Experiment gives Cs3TlF6 (I4/mmm) a volume of 22.22 Å³/atom (diffraction). At the r2SCAN level, Cs3TlF6 (cesium thallium fluoride) (space group P21/c, monoclinic) shows a volume of 23.6 Å³/atom. According to r2SCAN, RePt2Ag (space group R-3m) has a volume of 15.4 Å³/atom. At the r2SCAN level, LuTl intermetallic (space group Pm-3m, cubic) (element: H) shows a mean binding energy of H in the voids of 0.41 eV per atom, a swelling on filling with H of 41.1 % and an energy above rivals once filled with H of 180 meV per atom. At the r2SCAN level, HfTaN3 (hafnium tantalum nitride) (space group R3c, rhombohedral) shows a volume of 12.0 Å³/atom. At the HSE06 level, NaSnP (sodium tin phosphide) (space group P63mc, hexagonal) shows a calculated least direct gap of 1.50 eV. According to PBE, Cs4HfS4 (cesium hafnium sulfide) (space group P-421c, tetragonal) has a formation energy of -1.39 eV/atom. At the HSE06 level, Be2BCN (space group P63/mmc, hexagonal) shows a volume of 6.8 Å³/atom. At the PBEsol level, LaRhIn2 intermetallic (space group Cmcm, orthorhombic) shows a density of 8.71 g/cm³ and a states at Fermi level of 0.44 per eV per atom. According to r2SCAN+rVV10, pyroxene-type GaBiO3 has a magnetic moment of 0.00 μB/atom. According to r2SCAN+rVV10, Ir5Se6Br3 (space group P1, triclinic) has a volume of 21.6 Å³/atom. According to r2SCAN, K3MoReO8 (potassium molybdenum rhenium oxide) (space group R3m, rhombohedral) has a formation energy of -2.17 eV/atom. According to r2SCAN, TlK2BrF4 (space group P4/mmm, tetragonal) has a calculated band gap of 0.43 eV. Experiment gives Eu2PBr (R-3m) a volume of 30.39 Å³/atom (diffraction). At the r2SCAN+rVV10 level, Eu2PBr (space group R-3m, rhombohedral) shows a volume of 28.3 Å³/atom. At the r2SCAN level, SnB6O4N4 (space group P1) shows a calculated band gap of 3.50 eV. At the r2SCAN level, B33 NiZr(111) (space group Cmcm, orthorhombic) (no spin) shows a work function of 3.85 eV. According to PBE with spin-orbit coupling in second variation, MnCoSb2 (manganese cobalt antimonide) (space group P-3m1, trigonal) has an anisotropy constant K in PBE of -1.51 MJ/m³, an anisotropy energy per magnetic atom in PBE of -0.358 meV and an orbital moment of the most magnetic atom in PBE of 0.044 μB. According to an optimally tuned hybrid with spin-orbit coupling, vacancy-ordered double perovskite rubidium hexabromostannate has a calculated band gap of 3.50 eV. According to r2SCAN, K7Pb8 intermetallic (space group R-3m, rhombohedral) has a density of 5.17 g/cm³, an energy above competing phases of 41 meV/atom, a cohesive energy of 2.21 eV/atom and a states at Fermi level of 0.36 per eV per atom. At the r2SCAN level, KCrMo2O8 (space group P-3m1) shows a volume of 16.1 Å³/atom. According to r2SCAN+rVV10, Cr2S3 (space group P-31c) has a volume of 16.9 Å³/atom. As measured, NaVO2 (C2/m) has an ordered moment of 0.98 μB (powder, for V). According to r2SCAN+U, NaVO2 (space group Pnma) has a largest atomic moment of 1.45 μB, a magnetisation of 0.00 T and a lead of parallel spins over the best other order of -51 meV per magnetic atom. At the r2SCAN+U level, Cs3CoF6 (cesium cobalt fluoride) (space group I4/m, tetragonal) shows a volume of 20.8 Å³/atom. According to r2SCAN+U, MnB2O4 (space group Pc, monoclinic) has a largest atomic moment of 4.14 μB and a magnetisation of 0.00 T. According to r2SCAN, KTe (space group P63/mmc) has a magnetic moment of 0.00 μB/atom. At the r2SCAN+U level, CoPtO3 (cobalt platinum oxide) (space group R3c, rhombohedral) shows a volume of 10.6 Å³/atom. As measured, SbF3 (Ama2) has a formation enthalpy of -907 kJ/mol, or -2.35 eV/atom. According to r2SCAN+rVV10, antimony trifluoride (SbF3) (space group R3m, rhombohedral) has a formation energy of -2.50 eV/atom. At the r2SCAN level, Na3BN2 (space group C2/m, monoclinic) shows a magnetic moment of 0.00 μB/atom. At the r2SCAN+D4 level, AuI2 (gold iodide) (space group C2/m, monoclinic) shows a density of 6.71 g/cm³. At the r2SCAN level, CsCuSe (cesium copper selenide) (space group Cmcm, orthorhombic) shows a volume of 34.7 Å³/atom. At the r2SCAN level, Pd3Ti3GeP2 (space group P-62m, hexagonal) shows a volume of 14.7 Å³/atom. According to r2SCAN+rVV10, NiMg2NF3 (space group P4/mmm, tetragonal) has a volume of 10.4 Å³/atom. At the r2SCAN level, Na2AlBO4 (space group I-4) shows a calculated band gap of 5.47 eV.